Simulation summary

Formula  Space group  Case  Method  Remark  Result  lab value
CdSc2PbO6 (cadmium scandium lead oxide)  P-6m2  -  DFT-LDA  doubtful: it includes the strain energy of another functional's geometry  formation enthalpy -2.3 eV/atom  -
ThV2H2 (thorium vanadium hydride)  P6/mmm  -  optB86b-vdW  -  calculated E_g 0.0 eV  -
hcp Cd  P63/mmc  -  PBEsol+D3(BJ)  -  V/N 20 Å³ per atom  volume 21.59 Å³/atom (diffraction)
ordered GeS0.5Te0.5  Pm  (001) biaxial strain, ε = +1.6%  DFT-LDA  -  V/N 24 Å³ per atom  -
Sn2RbPCl6  P4/mmm  (100) biaxial strain, ε = -1.2%  MACE-MPA-0 (machine-learned potential)  -  V/N 32 Å³ per atom  -
HfOS  P213  -  revPBE  -  reciprocal of the direction-averaged inverse hole effective mass 0.607 mₑ  -
In2O3  R3m  -  DFT (PBEsol)  -  calculated density 6.852 g/cm^3; average nearest-neighbor distance ⟨d_NN⟩ 2.126 angstrom; lattice parameter a 3.515 angstrom; c-axis lattice parameter 18.87 angstrom; avg. 1NN shell distance (In site) 2.179 angstrom  In2O3 (cubic, Ia-3): density 7.18 g/cm³ (298 K)
Pb3Si  P3m1  -  r2SCAN meta-GGA  -  near-Fermi-level density of states (DOS, window half-width ≈ 0.2 eV) 0.317 states/eV per atom  -
ordered AlSe0.125S0.875  P3m1  0.5 GPa  PBE0@PBE  -  calculated E_g 2.7 eV  -
Na2O (sodium oxide)  Pn-3m  2 GPa  PET-OMat-S (machine-learned potential)  -  V/N 20 Å³ per atom  Na2O (Fm-3m) at ambient pressure: volume 14.25 Å³/atom (diffraction)
Ta5VN3  Cm  -  r2SCAN meta-GGA  -  formation enthalpy -1.0 eV/atom  -
Ba4HfO6  R-3c  +1.5% uniaxial strain along [0001], other dimensions held  SevenNet-l3i5 (machine-learned potential)  -  strain-induced change in total energy 2.419 meV atom⁻¹; stress along the uniaxial loading direction (positive for tension) 2.676 GPa  -
Fe2GaSb  P21  -1.6% biaxial strain in the (001) plane  DFT (PBE)  -  V/N 14 Å³ per atom  -
AgSbS2  R3m  -  DFT (PBEsol)  doubtful  static dielectric constant 46  -
Cd2ZnSe3 (cadmium zinc selenide)  I-4m2  -  PET-OMAD-S (machine-learned potential)  -  lowest zone-center optical phonon frequency (negative if imaginary) 41.49 cm⁻¹  -
intermetallic Ag4PdAuSn2  Pm  -  DFT (PBEsol)  -  calculated density 11.41 g/cm^3; average nearest-neighbor distance ⟨d_NN⟩ 2.862 angstrom; lattice parameter a 5.046 angstrom; cell length b 4.723 angstrom; c-axis lattice parameter 5.936 angstrom; lattice parameter β (conventional cell) 90.01 °  -
Cu3Au-type Ir3Zr  -  -  revPBE  -  V/N 16 Å³ per atom  volume 15.33 Å³/atom (diffraction)
HfZr2SiO8  I-4  -  MACE-MPA-0+D3(BJ) (machine-learned potential)  -  lowest zone-center optical phonon frequency (negative if imaginary) 96.42 cm⁻¹  -
AlI3O9  P6_3  -  DFT (PBE)  -  calculated density 4.747 g/cm^3; average nearest-neighbor distance ⟨d_NN⟩ 1.842 angstrom; lattice parameter a 9.071 angstrom; c-axis lattice parameter 5.416 angstrom; average distance from the Al site to its 6 nearest neighbors 1.929 angstrom  -
HfPbO2S  P4/mmm  -  LAK  -  calculated E_g 2.1 eV  -
HgMg4Te5  I-4  -  DFT (PBE)  -  calculated minimum vertical band gap 1.601 eV  -
GaTe  -  sheet, +2% biaxial strain in its plane  r2SCAN meta-GGA  -  VBM depth below vacuum 5.5 eV  -
SnS (tin sulfide)  Fm-3m  at the lattice parameters of PbS  r2SCAN meta-GGA  -  Hill shear modulus 28.87 GPa; E_VRH 70.29 GPa; elastic tensor component C11 97.90 GPa; elastic tensor component C12 13.23 GPa; elastic tensor component C44 22.25 GPa; Poisson's ratio (Hill) 0.217  SnS (Pnma): shear modulus 23.1 GPa (at room temperature, from the speeds of sound, on a sintered polycrystal); unstrained SnS (Pnma): Young's modulus 39.6 GPa (ultrasonic pulse echo), Poisson's ratio 0.251 (polycrystal, 97% dense, ultrasonic longitudinal and transverse speeds)
CaEu2Ga3Si3  P63/mmc  -  PBE+U  -  V/N 23 Å³ per atom  -